When HfTaC$_2$ in P4/mmm, no. 123 (at a pressure of 5 GPa) is calculated with PBE (remark: without LO-TO splitting), the ω$_{max}$(Γ) is 642 cm⁻¹.
We ran PBE on rhombohedral perovskite LAO (ε_[1$\bar{1}$00] = +0.8%, uniaxial) and found that its mean atomic volume is 11.3 A^3/atom. When unstrained LaAlO3 (R-3c) is measured, the volume is 11.05 Å³/atom (diffraction).
When Cd$_2$InVO$_6$ in C2/m, no. 12 ([001] axis strained by +2%, remaining dimensions unchanged) is calculated with LDA, the theoretical minimum direct band gap is 1.080 eV.
When a freestanding sheet of BN (boron nitride) (in-plane ε$_{xx}$ = ε$_{yy}$ = -1%) is calculated with GFN1-xTB (tight binding), the ΔE vs. the undeformed cell is 6.409 meV per atom and the mean in-plane stress (σ$_{xx}$ + σ$_{yy}$)/2 (negative in compression) is -3.880 N/m.
When TaMoIn$_6$ in P4/mmm, no. 123 is calculated with PBE, the largest on-site spin moment is 0.960 μ_B.
We ran PBEsol on ZnSiO$_3$ (zinc metasilicate) in C2/m, no. 12 (ε_[010] = -2.25%, uniaxial) (remark: doubtful) and found that its hole effective mass (harmonic mean over directions) is 1.197 m_e.
When GeTiN$_2$ in R$\bar{3}$m, no. 166 (at a pressure of 15 GPa) is calculated with r2SCAN, the theoretical E$_g$ is 0.00 eV.
We ran PBE on VNbN in P3m1 and found that its formation enthalpy is -0.84 eV atom⁻¹.
When AlB5N6 in Cm (-3.6% biaxial strain in the (100) plane) is calculated with GFN1-xTB (tight binding), the ΔE vs. the undeformed cell is 41.28 meV per atom and the mean in-plane stress (negative in compression) is -28.70 GPa.
When ZrO$_2$ (zirconium dioxide) in P4$_2$/nmc, no. 137 (-1% isotropic strain within the (110) plane) is calculated with PBEsol, the mean atomic volume is 10.9 A^3/atom. Experimentally, unstrained ZrO2 (P42/nmc) has a volume of 11.13 Å³/atom (diffraction).
We ran HSE06 on ZrSiO4 in P-4m2 (on the lattice of ZrTiO4) and found that its theoretical E$_g$ is 2.57 eV. Experimentally, unstrained ZrSiO4 (amorphous) has a band gap of 6.0 eV.
We ran PBEsol on Li$_2$SrSiO$_4$ (lithium strontium orthosilicate) in P3$_1$21, no. 152 and found that its formation enthalpy is -2.77 eV atom⁻¹.
When MgZn$_5$Te$_6$ in Pmm2, no. 25 is calculated with PET-OMAD-S (machine-learned potential), the isotropic shear modulus μ (Hill approximation) is 20.33 GPa, the Young's modulus E in the Hill approximation is 53.10 GPa, the Voigt-Reuss-Hill Poisson ratio ν$_{VRH}$ is 0.306, the v$_L$ (polycrystal) is 3.684 km/s, the transverse wave speed c$_T$ in a polycrystalline solid is 1.948 km/s and the Debye temperature from elastic constants is 211.4 K.
We ran LDA on Sc$_2$Te$_3$ (scandium(III) telluride) in R$\bar{3}$m, no. 166 and found that its incompressibility is 38 GPa.
We ran PBEsol on HfTiO4 in P-4m2 and found that its theoretical E$_g$ is 2.35 eV. Experimentally, HfTiO4 (orthorhombic, Pbcn) has an optical gap of 3.42 eV (film, as deposited, indirect allowed transition, XPS Hf:Ti 0.48:0.52, optical absorption).
We ran PBEsol on CdZnO2 in P-4m2 (+1% biaxial strain in the (100) plane, other dimensions held) (remark: doubtful: the gap is so narrow that the bands may be crossed or inverted) and found that its theoretical minimum direct band gap is 0.016 eV.